DFT results

formula  symmetry  system  functional  remark  result  expt.
tetragonal IrIn$_{4}$I  P4/nbm, no. 125  NM calculation  r2SCAN  -  volume 28 Å³ per atom  -
Cs2CoFe2O6  I-42d  -  r2SCAN+U  -  volume 20 Å³ per atom  -
TlBO2  P-6m2  -  r2SCAN  -  energy of formation -1.9 eV per atom  -
tetragonal Cs$_{2}$GeXeF$_{6}$  I4/mmm, no. 139  -  a fit to the RPA's screening (on r2SCAN's bands)  -  inverse range of the screening 1.32 Å⁻¹  -
orthorhombic SrHfF$_{6}$  Cmme, no. 67  -  HSE06  -  net moment 0.0 μB per atom  -
orthorhombic ZrIrGe  Pnma, no. 62  -  r2SCAN  -  net moment 0.0 μB per atom  -
triclinic RbSbS$_{2}$  P$\bar{1}$, no. 2  -  r2SCAN+rVV10  -  energy of formation -0.9 eV per atom  -
Sc2ZrH6  I4/mmm  -  r2SCAN  -  net moment 0.0 μB per atom  -
Sc6Be7Si5  P-62m  -  PBE  -  volume 15 Å³ per atom  -
thortveitite-type Mn$_{2}$P$_{2}$O$_{7}$  C2/m, no. 12  double counting: following, kelvin: 600  PBEsol+DMFT at 600 K, paramagnetic  -  gap of the paramagnet by DMFT 5.4 eV; paramagnet's largest lasting local moment along one axis by DMFT 4.9 μB; largest instantaneous local moment along one axis by DMFT 4.89 μB  -
trigonal Ag$_{3}$SbS$_{4}$  P3$_{1}$21, no. 152  -  r2SCAN  -  energy of formation -0.1 eV per atom  -
tetragonal Cs$_{2}$CuHgCl$_{6}$  P4$_{2}$/mnm, no. 136  -  r2SCAN+rVV10  -  largest atomic moment 0.54 μB; magnetisation 0.00 T; lead of parallel spins over the best other order -2 meV per magnetic atom  -
cubic Li$_{4}$Co$_{3}$H$_{12}$  Im$\bar{3}$m, no. 229  -  r2SCAN  -  largest atomic moment 0.34 μB; magnetisation 0.09 T; size of the spin polarisation at Fermi level 100 %; lead of parallel spins over the best other order 25 meV per magnetic atom  -
CaAu2F8  I4/m  -  r2SCAN  -  volume 15 Å³ per atom  -
tetragonal AgAu$_{2}$I$_{3}$  P$\bar{4}$2$_{1}$m, no. 113  -  HSE06  -  computed band gap 2.2 eV  -
tetragonal Nb$_{4}$Co$_{4}$Si$_{7}$  I4/mmm, no. 139  -  r2SCAN  -  volume 13 Å³ per atom  -
tetragonal UCuPO  P4/nmm, no. 129  -  r2SCAN  -  largest atomic moment 1.77 μB; magnetisation 0.00 T  ordered moment = 2.42 μB (for U, 2 K, neutron powder diffraction)
tetragonal Zr$_{2}$Ir$_{5}$AlB$_{2}$  P4/mbm, no. 127  -  r2SCAN  -  net moment 0.0 μB per atom  -
orthorhombic Er$_{7}$Au$_{2}$Po$_{2}$  Imm2, no. 44  -  r2SCAN  4f moments left out  net moment 0.0 μB per atom  -
Eu2Ir2Sn  Cmmm  -  r2SCAN  -  largest atomic moment 6.71 μB; magnetisation 0.00 T; size of the spin polarisation at Fermi level 0.0 %; lead of parallel spins over the best other order -1 meV per magnetic atom  -
hexagonal GdRh$_{6}$Zn$_{3}$  P6/mmm, no. 191  -  r2SCAN  -  largest atomic moment 7.07 μB; magnetisation 0.39 T; size of the spin polarisation at Fermi level 46 %; lead of parallel spins over the best other order 14 meV per magnetic atom  -
rhombohedral TlLu$_{2}$AgSe$_{4}$  R$\bar{3}$m, no. 166  -  r2SCAN+rVV10  -  net moment 0.0 μB per atom  -
orthorhombic VPtB  Cmcm, no. 63  -  r2SCAN  -  net moment 0.0 μB per atom  -
tetragonal Rb$_{4}$Pb$_{9}$  I4mm, no. 107  -  HSE06  -  computed band gap 1.3 eV  -
tetragonal CrOF  P4$_{2}$/mmc, no. 131  -  HSE06  -  computed band gap 4.2 eV  -
monoclinic KTaS$_{3}$  Cc, no. 9  -  HSE06  -  computed band gap 1.9 eV  -
rhombohedral CsBaF$_{3}$  R3c, no. 161  -  r2SCAN  -  density 4.37 g/cm³; energy above competing phases 60 meV/atom; cohesive energy 4.66 eV/atom  -
monoclinic Rb$_{4}$CuO$_{4}$  C2/m, no. 12  -  r2SCAN  -  density 4.30 g/cm³; cohesive energy 3.13 eV/atom  -
Ag2ReI6  P-62m  -  r2SCAN+rVV10  -  density 6.48 g/cm³; energy above competing phases 58 meV/atom; cohesive energy 2.66 eV/atom  -
Heusler YAu2In  Fm-3m  -  r2SCAN  -  shear modulus 23 GPa; Young's modulus 63 GPa  -
cubic ZnRh$_{2}$O$_{4}$  Fd$\bar{3}$m, no. 227  -  r2SCAN  -  shear modulus 63 GPa; Young's modulus 171 GPa  -
orthorhombic CsNiO  Cmcm, no. 63  -  r2SCAN  -  energy of formation -1.0 eV per atom  -